{"formula": "In2Na2GeS6", "sg": "Cc", "xc": "r2SCAN+rVV10", "formation energy per atom [eV per atom]": -0.92}
{"formula": "CaC2-type barium peroxide", "measured": "formation enthalpy -630 kJ/mol, or -2.18 eV/atom (tetragonal, 298 K)", "xc": "r2SCAN+rVV10", "formation energy per atom [eV per atom]": -2.17}
{"formula": "alpha-NaFeO2-type BiKSe2", "xc": "r2SCAN, corrected for spin-orbit coupling", "formation energy per atom [eV per atom]": -0.84}
{"formula": "α-P4S3", "sg": "Pnma", "measured": "formation enthalpy -155 kJ/mol, or -0.229 eV/atom (298 K, relative to red phosphorus)", "xc": "PBE0", "remark": "it relaxed far from the starting structure", "formation energy per atom [eV per atom]": -0.18}
{"formula": "Cu3Pt", "sg": "Pm-3m", "measured": "formation enthalpy -43.2 kJ/mol, or -0.112 eV per atom", "xc": "SCAN", "formation energy per atom [eV per atom]": -0.18}
{"formula": "ZnCs2Ge3Te8", "sg": "P212121", "xc": "GGA-PBE", "formation energy per atom [eV per atom]": -0.41}
{"formula": "Ag5CsTe3", "sg": "P42/mnm", "xc": "rVV10", "formation energy per atom [eV per atom]": -0.26}
{"formula": "VAlTe2O8", "sg": "P21/c", "xc": "r²SCAN", "formation energy per atom [eV per atom]": -1.97}
{"formula": "rhodochrosite (manganese(II) carbonate)", "measured": "formation enthalpy -1.853 eV/atom (hexagonal)", "xc": "vdW-DF2", "formation energy per atom [eV per atom]": -1.60}
{"formula": "aluminium oxychloride", "sg": "Pmmn", "measured": "formation enthalpy -2.746 eV/atom (powder, 298 K, solution calorimetry)", "xc": "r²SCAN", "formation energy per atom [eV per atom]": -2.63}
{"formula": "D022 Pd3Ta", "sg": "I4/mmm", "measured": "formation enthalpy -144.4 kJ/mol (direct synthesis calorimetry at 1473 K)", "xc": "PBE0", "formation energy per atom [eV per atom]": -0.61}
{"formula": "alpha-beryllium hydride", "measured": "BeH2 (phase not stated): formation enthalpy -4.6 kcal/mol, or -0.0665 eV/atom (298.15 K)", "xc": "HSEsol", "formation energy per atom [eV per atom]": -0.10}
{"formula": "aluminium oxyhydroxide", "sg": "Pmn21", "measured": "Al2O3(H2O) (phase not stated): formation enthalpy -471 kcal/mol (298 K)", "xc": "MS2", "formation energy per atom [eV per atom]": -2.34}
{"formula": "Bi2MnTe4", "sg": "R-3m", "xc": "r2SCAN, corrected for spin-orbit coupling", "formation energy per atom [eV per atom]": -0.28}
{"formula": "C16 NiZr2", "measured": "formation enthalpy -93.61 kJ/mol (298 K, direct synthesis calorimetry)", "xc": "BEEF-vdW, with its ensemble's spread", "formation energy per atom [eV per atom]": -0.33}
{"formula": "hexagonal YAlO3", "sg": "P63/mmc", "measured": "YAlO3 (perovskite, Pnma): formation enthalpy -1813.4 kJ/mol, or -3.7589 eV/atom (298 K)", "xc": "RPBE", "formation energy per atom [eV per atom]": -3.04}